First-principles data

Sr$_3$AlO in No. 221 was studied in SevenNet-l3i5 (machine-learned potential), where its volume equals 28.1 Å³/atom.
Within rigid-ion Morse (force field), bronze-phase titanium dioxide (remark: doubtful: it relaxed to a cell whose proportions differ from the given one's by over 8%) is found to have a volume of 12.2 Å³/atom. In the lab, TiO2 (P42/mnm) shows a volume of 10.38 Å³/atom (diffraction).